Calculated properties

Ca2H3AsO6 in P-62m by PBEsol+D3(BJ)-ATM (remark: doubtful) -> mean clamped-ion dielectric constant 3.953, direction-averaged n(0) 1.988
NbHfPb2O6 in P4/mmm by MACE-MPA-0 (machine-learned potential) -> elastic tensor component C44 39.38 GPa
wurtzite BAs by PBEsol (remark: without LO-TO splitting) -> highest optical phonon frequency at Γ 701 cm^-1 [lab value: BAs (zinc blende, F-43m): highest zone-centre phonon 698 cm⁻¹ (single crystal, 294 K, Raman spectroscopy)]
GeSi3 in P21/m, at 4.5 GPa by PBEsol (remark: doubtful: the gap is so narrow that the bands may be crossed or inverted) -> theoretical Eg^dir 0.115 eV
zinc-blende SnC in F-43m by PBEsol (remark: doubtful) -> mean clamped-ion dielectric constant 10.32, direction-averaged n(0) 3.212
Hf3GeO8 in P-42m, on the lattice of Hf3ZrO8 by PBEsol -> lowest ω_opt(Γ) (< 0 if imaginary) 80.45 cm^-1, mean clamped-ion dielectric constant 4.996, direction-averaged n(0) 2.235, birefringence Δn (ne − no) 0.002
ScBaBO3F2 in P-62c by PBEsol -> theoretical Eg^dir 5.363 eV
Co2Mg9Ca in P6/mmm by PBEsol -> a 8.776 Å, lattice parameter c 3.949 Å, crystallographic density Dx 2.374 g cm⁻³, nearest-neighbor distance averaged over all atoms 2.714 Å
Nb2AlScO8 in C222, +1.2% (010) biaxial strain by r2SCAN -> maximum first-shell Sc–neighbour separation r_max 2.105 Å, strain component in the direction normal to (010) -1.573 %
ZrTiBa2O6 in P4/mmm, uniaxial [100] strain of +2% by PBEsol -> atomic volume 13.7 Å³ per atom
AlN by GW (G0W0@PBE) -> theoretical Eg 5.62 eV [lab value: band gap 6.2 eV (wurtzite, 300 K, direct)]
SnSi3O8 in P3, -1.5% biaxial strain in the (0001) plane by PBEsol -> CBM effective mass 0.73 m₀
alpha-SnSe in Pnma, +1.5% uniaxial strain along [100], other dimensions held by rev-vdW-DF2 -> E_strain 1.030 meV/atom, uniaxial stress σ (positive in tension) 0.827 GPa
Mg5ZnS6 in Cmmm by PBE -> theoretical Eg^dir 1.591 eV
NbTaO4 in P21/c by MACE-MPA-0 (machine-learned potential) (remark: without LO-TO splitting) -> highest optical phonon frequency at Γ 592 cm^-1
Zn3MgS3Se in R3m, uniaxially strained by +1.5% along [1-100], zero transverse strain by PET-OMAD-S (machine-learned potential) -> E_strain 1.549 meV/atom, uniaxial stress σ (positive in tension) 1.597 GPa
SnRuSr2O6 in Fm-3m by r2SCAN -> net magnetic moment μ 0.20 μB/atom
HgCdSn2Te4 in Cm by PET-OMat-S (machine-learned potential) -> formation energy per atom -0.23 eV per atom
HgCdSe2 in R3m by HSEsol -> theoretical Eg^dir 0.409 eV
AlB2As3 in Amm2 by PBE+D3(BJ) -> crystallographic density Dx 3.815 g cm⁻³, nearest-neighbor distance averaged over all atoms 2.065 Å, a 6.930 Å, b 3.587 Å, lattice parameter c 19.15 Å, d_avg (As site to first-shell neighbours) 2.083 Å
CoHfGe2Si2 in R3m, -2% (11-20) biaxial strain by PET-MAD-S 1.6 (machine-learned potential) -> E_strain 10.84 meV/atom, half-trace of the in-plane stress tensor (compression negative) -5.441 GPa
tetragonal perovskite TiPbO3, +2.4% (100) biaxial strain by PBEsol -> atomic volume 13.0 Å³ per atom [lab value: unstrained TiPbO3 (P4mm): volume 12.67 Å³/atom (158 K, diffraction)]
Al2ScYN4 in Pmm2, ε_biax = -3% in the (001) plane, all other strains zero by SevenNet-l3i5 (machine-learned potential) -> E_strain 29.89 meV/atom, half-trace of the in-plane stress tensor (compression negative) -15.54 GPa
monoclinic ZrO2 in P21/c, uniaxial [010] strain of -0.75% by rigid-ion Morse (force field) -> E_strain 0.568 meV/atom, uniaxial stress σ (positive in tension) -1.865 GPa